DFT results

At the HSE06 hybrid DFT level, Cd3HgS5Zn (R3m) shows a calculated electronic band gap of 1.60 eV. According to DFT (PBEsol), Al2Cu2Se6Zn (P1) has a formation energy from the elements of -0.49 eV/atom. According to r2SCAN meta-GGA, GaPd2SbTi2 (Ama2) (under 5 GPa) has an a of 8.471 Å, a unit cell dimension b of 8.496 Å, a length of lattice vector c of 11.97 Å, a calculated density of 7.710 g/cm3, a mean NN distance of 2.544 Å and a shortest Ti nearest-neighbour distance of 2.451 Å. At the r2SCAN meta-GGA level, Cd5SeTe4 (I-4m2) shows an a of 4.587 Å, a length of lattice vector c of 32.23 Å, a calculated density of 5.638 g/cm3 and a mean NN distance of 2.791 Å. At the DFT (PBEsol) level, CaPr2Sc2O7 (I4/mmm) shows a DOS within ~0.4 eV of EF of 0.938 states/eV per atom, a spin polarization near the Fermi level of 99.92 % and a maximum atom-resolved spin moment of 1.886 Bohr magnetons. According to rev-vdW-DF2, Lu2S3 (Pnma) (in the unit cell of Bi2S3) has a calculated Eg (direct) of 1.744 eV. At the DFT (PBEsol) level, CuGa3Y2Zn4 (P-4m2) ((100) plane strained biaxially by +2%) shows a V/N of 17.6 Å³/atom. At the DFT (PBEsol) level, Bi2CoCu4Ni5 (Cm) shows an a of 13.47 Å, a unit cell dimension b of 3.753 Å, a length of lattice vector c of 7.171 Å, a calculated density of 10.82 g/cm3, a mean NN distance of 2.458 Å and a cell angle beta (conventional cell) of 119.8 deg. According to HSE06 hybrid DFT, Ga2In3N7Sc2 (I4mm) (under 4 GPa) has a calculated electronic band gap of 1.13 eV. According to r2SCAN meta-GGA, Ni6PdPt (P-6m2) (NM calculation) has a DOS within ~0.2 eV of EF of 2.841 states/eV per atom. According to r2SCAN meta-GGA, MnFe3Te4 (P-42m) has a formation energy from the elements of -0.13 eV/atom. According to DFT (PBEsol), Hf6SiW (Pm-3) has a formation energy from the elements of -0.05 eV/atom. According to r2SCAN meta-GGA, Ge5Se5SnTe (P2/m) (under 1 GPa) has a power reflection coefficient at 589 nm of 74.23 %, a n at 589 nm of 4.439, an extinction coefficient k at 589 nm of 6.271, a n at 193 nm of 0.955 and an extinction coefficient k at 193 nm of 1.341. At the r2SCAN meta-GGA level, PbSe5Zn4 (I-4m2) shows a V/N of 25.5 Å³/atom. At the HSE06 hybrid DFT level, Al6As6GaIn3Sb4 (C2) (+2% uniaxial strain parallel to [100]) shows a longest Al–neighbour distance in the first coordination sphere of 2.656 Å and an average strain perpendicular to the loading direction of -0.634 %. According to MACE-MPA-0 (machine-learned potential), IrMg2O6Zn (R3) has a V/N of 11.0 Å³/atom. At the rSCAN level, CrH3 (Pm-3m) shows a V/N of 5.3 Å³/atom. According to PET-MAD-S 1.6 (machine-learned potential), AuPdZn2 (P4/mmm) (remark: doubtful: it relaxed to a cell whose proportions differ from the given one's by over 8%) has a formation energy from the elements of -0.42 eV/atom. According to SevenNet-l3i5 (machine-learned potential), C2NY6 (C2/m) ((010) plane strained biaxially by +3%, remaining dimensions unchanged) has a strain energy of 19.38 meV per atom and an average in-plane stress (σxx + σyy)/2 (tensile > 0) of 4.287 GPa. At the DFT-LDA level, AlGa3S2SeTe (P1) (P1 site ordering, fraction of unlike pairs = 50%) (remark: doubtful: it includes the strain energy of another functional's geometry) shows an energy relative to the ordered Cm structure of 14.53 meV per atom. At the HSE06+D3 level, AgCNO (P2_1/m) (remark: doubtful: it relaxed to a cell whose proportions differ from the given one's by over 8%) shows a calculated electronic band gap of 3.59 eV. At the B1WC level, Ca2SrTe3 (C2/c) shows a calculated electronic band gap of 2.43 eV. At the MACE-MPA-0 (machine-learned potential) level, Ag2TiS2Te (Cmc21) (remark: without LO-TO splitting) shows a highest optical phonon frequency at Γ of 378 cm^-1. According to M06-SX, NiAs-type MgTe (P63/mmc) has a calculated electronic band gap of 1.71 eV. In the lab, MgTe (F-43m) shows a band gap of 3.67 eV (2 K).